Simulation summary

Experiment gives unstrained Sr3Fe2O5Br2 (I4/mmm) a volume of 16.56 Å³/atom (diffraction). Calculations on Sr3Fe2O5Br2 [I4/mmm, tetragonal] (biaxial ε∥ = +1.5%, (001) plane) with r2SCAN+rVV10 (remark: not the ground state) yield a V/N of 16.7 Å³/atom.
Calculations on Si2GeO6 [C2, monoclinic] (-3% equibiaxial strain in (001), other strain components zero) with PBE yield a calculated band gap of 4.66 eV.
Experimentally, unstrained InBi (P4/nmm) has a volume of 29.88 Å³/atom (diffraction). Calculations on InBi [F-43m, cubic] (biaxial ε∥ = +2%, (110) plane) with PET-OMat-S (machine-learned potential) yield a V/N of 41.4 Å³/atom.
Calculations on a sheet of VPt2Te6 with PBEsol yield an electronic density of states near the Fermi level (within about 0.2 eV) of 0.525 states/eV per atom, a spin polarization around the Fermi energy of 69.09 % and a largest local magnetic moment (spin contribution) of 1.595 Bohr magnetons.
In experiments on unstrained ZrPtSi (Pnma), the volume is 16.17 Å³/atom (295 K, diffraction). Calculations on ZrPtSi [Pnma, orthorhombic] (biaxial ε∥ = +3%, (001) plane) with MACE-MPA-0 (machine-learned potential) yield a V/N of 17.2 Å³/atom.
Calculations on Ga3P2Bi [I-4m2, tetragonal] with PET-OMAD-S (machine-learned potential) yield a B0 of 62 GPa.
Calculations on SrCeO3 [P3m1] (-3% biaxial strain in the (0001) plane) with PBEsol+U (remark: doubtful) yield an electron effective mass of 6.21 m₀.
Calculations on NaCa2V3O10 [P4/mmm, tetragonal] with r2SCAN yield a calculated band gap of 0.43 eV.
With PBEsol, we obtain for pyrochlore Hg2Ta2O7 (remark: without LO-TO splitting) a top zone-centre optical mode of 894 cm-1.
With r2SCAN, we obtain for AuAg2Cu2In7 [P2, monoclinic] (biaxial ε∥ = -3%, (001) plane) (remark: doubtful) a strain energy per atom of 8.520 meV atom⁻¹.
With HSEsol, we obtain for a freestanding sheet of ordered WS1.5Se0.5 a calculated lowest direct bandgap of 2.369 eV.
Calculations on ordered Nb0.5Ta0.5C [P4/mmm, tetragonal] with PET-OMAD-S (machine-learned potential) yield a V/N of 11.0 Å³/atom.
Calculations on ordered Si0.5Ge0.5 [P-3m1, trigonal] (uniaxial [0001] strain of -1.5%) with Tersoff (force field) yield a V/N of 21.1 Å³/atom.
Calculations on SrPbF4 [P4/nmm, tetragonal] with PBEsol+D3(BJ) (remark: doubtful: it includes the strain energy of another functional's geometry) yield a ΔHf of -3.04 eV atom⁻¹.
With r2SCAN, we obtain for InGa2As2Sb [Imm2] (-2% biaxial strain in the (001) plane) a V/N of 25.9 Å³/atom.
In the lab, TaS2 (R3m) shows a = 3.32, c = 17.94 Å (3-layer polytype, powder X-ray diffraction). In the lab, TaS2 (trigonal) shows a density of 7.1 g/cm³ (powder, pyknometric). With PBE+D3(BJ), we obtain for 3R-TaS2 a calculated density of 7.249 g/cc, an average nearest-neighbor distance of 2.466 Å, a unit-cell parameter a of 3.300 Å, a cell parameter along the c axis of 17.86 Å and a ⟨dNN⟩ (Ta site, 6-fold coordination) of 2.467 Å.
Calculations on ZrAlN [P31m, trigonal] with PBE yield a ΔHf of -0.67 eV atom⁻¹.
With PBEsol, we obtain for Ca4HfN4 [P-1, triclinic] a calculated band gap of 1.26 eV.
As measured, GaAs (F-43m) has a volume of 22.59 Å³/atom (diffraction). With RPBE, we obtain for rock-salt GaAs a V/N of 20.2 Å³/atom.
Calculations on Ag2HgSiTe4 [I-42m, tetragonal] with r2SCAN (remark: doubtful: the gap is so narrow that the bands may be inverted) yield a reciprocal of the direction-averaged inverse hole effective mass of 0.094 m₀.
In the lab, unstrained TiOCl (Pmmn) shows a volume of 17.06 Å³/atom (diffraction). With LDA, we obtain for TiOCl [Pmmn, orthorhombic] (biaxial ε∥ = -1.5%, (001) plane) a V/N of 14.9 Å³/atom.
With LDA, we obtain for ZrWC [Fmmm] an electronic density of states near the Fermi level (within about 0.4 eV) of 0.523 states/eV per atom.
With PBEsol, we obtain for MnFe2PdB2 [Cmm2, orthorhombic] a longest Fe–X distance (X = first-shell neighbor) of 2.795 Å.
Calculations on SnSiGe2 [R3m] (+2% biaxial strain in the (0001) plane) with LDA yield an electronic density of states near the Fermi level (within about 0.2 eV) of 0.034 states/eV per atom, a strain energy per atom of 8.880 meV atom⁻¹ and an average in-plane normal stress (+ tensile, − compressive) of 2.872 GPa.